First-principles data

trigonal C3Ge2Si in P3m1
functional: r²SCAN
crystallographic density Dx: 5.093 g/cm³
average nearest-neighbor distance ⟨dNN⟩: 1.926 Å
unit cell dimension a: 3.180 Å
lattice parameter c: 7.794 Å
average distance from the C site to its 4 nearest neighbors: 1.948 Å

rhombohedral W2GaC in R3m
functional: r²SCAN
crystallographic density Dx: 14.27 g/cm³
average nearest-neighbor distance ⟨dNN⟩: 2.279 Å
unit cell dimension a: 2.991 Å
lattice parameter c: 20.26 Å
average distance from the W site to its 3 nearest neighbors: 2.130 Å

LiIrSe2 in P-3m1
functional: r²SCAN
crystallographic density Dx: 8.175 g/cm³
average nearest-neighbor distance ⟨dNN⟩: 2.578 Å
unit cell dimension a: 3.804 Å
lattice parameter c: 5.788 Å
average distance from the Se site to its 6 nearest neighbors: 2.636 Å

tetragonal Zr3MoPt2 in P4/mmm
functional: r²SCAN
crystallographic density Dx: 11.35 g/cm³
average nearest-neighbor distance ⟨dNN⟩: 2.864 Å
unit cell dimension a: 3.412 Å
lattice parameter c: 9.552 Å
average distance from the Pt site to its 14 nearest neighbors: 3.083 Å

AgBiO2 in R-3m
functional: r²SCAN
crystallographic density Dx: 7.883 g/cm³
average nearest-neighbor distance ⟨dNN⟩: 2.142 Å
unit cell dimension a: 3.651 Å
lattice parameter c: 19.09 Å
minimum nearest-neighbour distance for Bi: 2.389 Å

tetragonal ZrSiO4 in I-4m2
functional: r²SCAN
crystallographic density Dx: 4.455 g/cm³
average nearest-neighbor distance ⟨dNN⟩: 1.827 Å
unit cell dimension a: 3.723 Å
lattice parameter c: 9.859 Å
average distance from the Si site to its 6 nearest neighbors: 1.832 Å
experiment: ZrSiO4 (zircon, I41/amd): density = 4.56 g/cm³ (theoretical density)

LuAuTe2 in R-3m
functional: HSE06
crystallographic density Dx: 7.201 g/cm³
average nearest-neighbor distance ⟨dNN⟩: 2.686 Å
unit cell dimension a: 4.473 Å
lattice parameter c: 25.03 Å
average distance from the Lu site to its 6 nearest neighbors: 3.040 Å

tetragonal FeCo4 in I4/m
functional: PBEsol
crystallographic density Dx: 9.144 g/cm³
average nearest-neighbor distance ⟨dNN⟩: 2.438 Å
unit cell dimension a: 5.514 Å
lattice parameter c: 3.483 Å
average distance from the Co site to its 12 nearest neighbors: 2.464 Å

Cs2PtCl6 in Fm-3m
functional: HSE06
crystallographic density Dx: 3.875 g/cm³
average nearest-neighbor distance ⟨dNN⟩: 2.634 Å
unit cell dimension a: 10.49 Å
average Cl-site bond length (first coordination sphere): 2.323 Å
experiment: density = 4.197 g/cm³, a = 10.19 Å (powder)

orthorhombic HfVB2 in Amm2
functional: r²SCAN
crystallographic density Dx: 9.496 g/cm³
average nearest-neighbor distance ⟨dNN⟩: 2.073 Å
unit cell dimension a: 3.076 Å
unit cell dimension b: 3.246 Å
lattice parameter c: 8.795 Å
average distance from the V site to its 6 nearest neighbors: 2.307 Å

monoclinic CaNi2B2 in C2/c
functional: r²SCAN
crystallographic density Dx: 4.909 g/cm³
average nearest-neighbor distance ⟨dNN⟩: 2.054 Å
unit cell dimension a: 8.419 Å
unit cell dimension b: 5.314 Å
lattice parameter c: 6.791 Å
β (conventional cell): 127.1 degrees

monoclinic ZrO2 in C2/m
functional: HSE06
crystallographic density Dx: 4.633 g/cm³
average nearest-neighbor distance ⟨dNN⟩: 2.000 Å
unit cell dimension a: 13.22 Å
unit cell dimension b: 3.978 Å
lattice parameter c: 7.027 Å
β (conventional cell): 107.1 degrees
experiment: ZrO2 (monoclinic, P21/c): density = 5.7 g/cm³ (given as specific gravity)

VSn2Se6 in R-3
functional: rVV10
remark: not the ground state; doubtful
crystallographic density Dx: 5.638 g/cm³
average nearest-neighbor distance ⟨dNN⟩: 2.593 Å
unit cell dimension a: 6.773 Å
lattice parameter c: 16.95 Å
average distance from the V site to its 6 nearest neighbors: 2.531 Å

monoclinic GaAlTe2Se in Cc
functional: HSE06
crystallographic density Dx: 4.682 g/cm³
average nearest-neighbor distance ⟨dNN⟩: 2.465 Å
unit cell dimension a: 12.53 Å
unit cell dimension b: 7.122 Å
lattice parameter c: 7.974 Å
β (conventional cell): 120.8 degrees

cubic RhCu7 in Fm-3m
functional: r²SCAN
crystallographic density Dx: 9.616 g/cm³
average nearest-neighbor distance ⟨dNN⟩: 2.557 Å
unit cell dimension a: 7.233 Å
average distance from the Rh site to its 12 nearest neighbors: 2.557 Å

GePbSi3C4Sn in P1
functional: r²SCAN
crystallographic density Dx: 6.056 g/cm³
average nearest-neighbor distance ⟨dNN⟩: 2.017 Å
unit cell dimension a: 4.926 Å
unit cell dimension b: 5.911 Å
lattice parameter c: 5.944 Å
avg. distance from Si to its 3 NNs: 1.925 Å

monoclinic ordered Al0.5Ga1.5Se3 in Cm
functional: r²SCAN
crystallographic density Dx: 4.199 g/cm³
average nearest-neighbor distance ⟨dNN⟩: 2.380 Å
unit cell dimension a: 13.16 Å
unit cell dimension b: 7.128 Å
lattice parameter c: 7.100 Å
β (conventional cell): 122.5 degrees

SnSiS4 in I-4
functional: r²SCAN
crystallographic density Dx: 2.985 g/cm³
average nearest-neighbor distance ⟨dNN⟩: 2.178 Å
unit cell dimension a: 5.760 Å
lattice parameter c: 9.224 Å
average distance from the Sn site to its 4 nearest neighbors: 2.423 Å

CuAl2SeTe3 in P1
functional: PBEsol
crystallographic density Dx: 5.102 g/cm³
average nearest-neighbor distance ⟨dNN⟩: 2.458 Å
unit cell dimension a: 5.692 Å
unit cell dimension b: 5.798 Å
lattice parameter c: 6.889 Å
average distance from the Cu site to its 4 nearest neighbors: 2.502 Å

K2SCl4IBr in I4
functional: r²SCAN
crystallographic density Dx: 2.873 g/cm³
average nearest-neighbor distance ⟨dNN⟩: 2.616 Å
unit cell dimension a: 7.166 Å
lattice parameter c: 10.33 Å
mean nearest-neighbour (NN) separation for bromine: 2.565 Å
mean nearest-neighbour (NN) separation for iodine: 2.673 Å

monoclinic Rb2NaRhI4Br2 in C2/m
functional: r²SCAN
crystallographic density Dx: 4.161 g/cm³
average nearest-neighbor distance ⟨dNN⟩: 2.816 Å
unit cell dimension a: 13.43 Å
unit cell dimension b: 7.926 Å
lattice parameter c: 7.311 Å
β (conventional cell): 98.66 degrees

tetragonal TiVW in I4mm
functional: r²SCAN
crystallographic density Dx: 10.23 g/cm³
average nearest-neighbor distance ⟨dNN⟩: 2.645 Å
unit cell dimension a: 3.128 Å
lattice parameter c: 9.370 Å
average distance from the Ti site to its 8 nearest neighbors: 2.773 Å

trigonal In3Al3PSb5 in P3m1
functional: r²SCAN
crystallographic density Dx: 4.814 g/cm³
average nearest-neighbor distance ⟨dNN⟩: 2.644 Å
unit cell dimension a: 4.411 Å
lattice parameter c: 21.80 Å
average distance from the Sb site to its 4 nearest neighbors: 2.736 Å

tetragonal Hg3Zn4Se7 in I-4m2
functional: r²SCAN
crystallographic density Dx: 6.600 g/cm³
average nearest-neighbor distance ⟨dNN⟩: 2.509 Å
unit cell dimension a: 4.135 Å
lattice parameter c: 41.66 Å
average distance from the Se site to its 4 nearest neighbors: 2.551 Å

rhombohedral BeZn4SeTe4 in R3m
functional: r²SCAN
crystallographic density Dx: 5.447 g/cm³
average nearest-neighbor distance ⟨dNN⟩: 2.529 Å
unit cell dimension a: 4.201 Å
lattice parameter c: 51.45 Å
average distance from the Be site to its 4 nearest neighbors: 2.514 Å

hexagonal MnN in P-62m
functional: r²SCAN
crystallographic density Dx: 6.023 g/cm³
average nearest-neighbor distance ⟨dNN⟩: 1.904 Å
unit cell dimension a: 4.932 Å
lattice parameter c: 2.707 Å
average Mn-site bond length (first coordination sphere): 2.018 Å

rhombohedral HgIn4Sb4S in R3m
functional: r²SCAN
crystallographic density Dx: 5.829 g/cm³
average nearest-neighbor distance ⟨dNN⟩: 2.738 Å
unit cell dimension a: 4.589 Å
lattice parameter c: 55.26 Å
average distance from the Hg site to its 4 nearest neighbors: 2.771 Å

cubic Pt4AlGa3Ge4 in P-43m, ε_[001] = -1%, uniaxial
functional: r²SCAN
crystallographic density Dx: 10.28 g/cm³
average nearest-neighbor distance ⟨dNN⟩: 2.567 Å
shortest bond length from Al to its first coordination sphere: 2.544 Å
distance from Al to its farthest first-shell neighbor: 2.544 Å
strain averaged over the two transverse directions: 0.436 %

monoclinic SnTiSe2Te2 in P2/m
functional: rVV10
crystallographic density Dx: 5.617 g/cm³
average nearest-neighbor distance ⟨dNN⟩: 2.698 Å
unit cell dimension a: 6.403 Å
unit cell dimension b: 3.847 Å
lattice parameter c: 6.964 Å
β (conventional cell): 92.41 degrees

orthorhombic Sc2ZnCdSn2 in Amm2
functional: PBEsol
crystallographic density Dx: 6.801 g/cm³
average nearest-neighbor distance ⟨dNN⟩: 2.853 Å
avg. distance from Zn to its 3 NNs: 2.716 Å
avg. distance from Cd to its 3 NNs: 2.716 Å

monoclinic Sc3H2FBr3I3 in Cm
functional: r2SCAN+D3(BJ)
crystallographic density Dx: 4.857 g/cm³
average nearest-neighbor distance ⟨dNN⟩: 2.490 Å
unit cell dimension a: 6.487 Å
unit cell dimension b: 11.23 Å
lattice parameter c: 7.597 Å
β (conventional cell): 106.5 degrees

monoclinic Sr2Mg2Zn2Si3Ge in C2
functional: r²SCAN
crystallographic density Dx: 4.065 g/cm³
average nearest-neighbor distance ⟨dNN⟩: 2.696 Å
unit cell dimension a: 6.219 Å
unit cell dimension b: 10.81 Å
lattice parameter c: 6.215 Å
β (conventional cell): 90.38 degrees